Calculated properties

- PtRu3 (space group #187): LDA density of states within about 0.2 eV of the Fermi energy 0.789 states/eV per atom, average v_F 5.133 10⁵ m/s
- ScAu2 (space group I4/mmm): LDA density of states within about 0.2 eV of the Fermi energy 0.340 states/eV per atom, average v_F 5.916 10⁵ m/s
- CuIr (space group #123): LDA volume 12.6 Å³/atom
- GaAl2As3 (space group P3m1): GW (G0W0 from PBE) calculated E_g^dir 1.959 eV
- zinc silicon nitride (ZnSiN2) (space group #160): revPBE+D3(BJ) bulk modulus B 189 GPa
- CsCl-type RuZr: PET-OMAD-S (machine-learned potential) longitudinal wave velocity of the polycrystalline aggregate 5.500 km/s, isotropic aggregate V_S 2.854 km/s, elastic Debye temperature θ_D 371.0 K
- AgY (space group #166): GGA-PBEsol isotropic aggregate V_S 2.117 km/s, elastic Debye temperature θ_D 248.2 K
- ZnK4As2 (space group #166): PET-MAD-S 1.6 (machine-learned potential) lowest Γ-point phonon frequency excluding acoustic modes (imaginary reported as negative) 41.22 cm⁻¹, Tr(κ_L)/3 at room temperature 1.122 W m⁻¹ K⁻¹, κ_L (⊥ c, 300 K) 1.199 W m⁻¹ K⁻¹, c-axis lattice thermal conductivity at room temperature 0.967 W m⁻¹ K⁻¹, lattice thermal conductivity (κ_xx + κ_yy + κ_zz)/3 at room temperature with one isotope per element 1.125 W m⁻¹ K⁻¹
- calcium fluosilicate (CaSiF6) (space group #225): LDA volume 14.5 Å³/atom
- BN (space group P-6m2), started as WC type: rVV10 volume 6.1 Å³/atom; vs experiment: BN (F-43m): volume = 5.91 Å³/atom (diffraction)
- rock-salt scandium(III) nitride (space group #225), -3.6% biaxial strain in the (001) plane: GGA-PBEsol volume 10.5 Å³/atom; vs experiment: unstrained ScN (Fm-3m): volume = 10.94 Å³/atom (diffraction)
- carbon (C) (space group #227), +1.6% biaxial strain in the (001) plane, other dimensions held: GGA-PBEsol orientationally averaged effective hole mass (harmonic average) 0.322 m_e, strain-induced change in total energy 8.362 meV atom⁻¹, mean biaxial stress (tension positive) 18.27 GPa; vs experiment: C (diamond, Fd-3m): hole mass = 1.1 m_e (single crystal, 1e+16 carriers per cm³, 300 K, type IIb, p-type, optical)
- AlGa2InAs4 (space group #115): GGA-PBEsol lowest Γ-point phonon frequency excluding acoustic modes (imaginary reported as negative) 50.82 cm⁻¹, Tr(κ_L)/3 at room temperature 16.36 W m⁻¹ K⁻¹, κ_L (⊥ c, 300 K) 18.81 W m⁻¹ K⁻¹, c-axis lattice thermal conductivity at room temperature 11.44 W m⁻¹ K⁻¹, lattice thermal conductivity (κ_xx + κ_yy + κ_zz)/3 at room temperature with one isotope per element 16.48 W m⁻¹ K⁻¹
- caesium silver indium chloride double perovskite (space group #225), on the lattice of Cs2AgBiCl6: GGA-PBEsol lowest Γ-point phonon frequency excluding acoustic modes (imaginary reported as negative) 35.90 cm⁻¹, extraordinary minus ordinary refractive index 0.000
- K2Pt (space group #225): PET-OMAD-S (machine-learned potential) arithmetic mean of the Voigt and Reuss shear moduli 13.87 GPa, Young's modulus (Voigt–Reuss–Hill average) 28.32 GPa, stiffness matrix element C11 31.46 GPa, stiffness matrix element C12 -0.97 GPa, stiffness matrix element C44 12.50 GPa, ν (Hill average) 0.021
- rock-salt AgBr (space group Fm-3m): GGA-PBE calculated E_g^dir 2.427 eV; vs experiment: AgBr (phase not stated): smallest direct gap = 4.44 eV (4.2 K, exciton peak plus binding energy, optical absorption)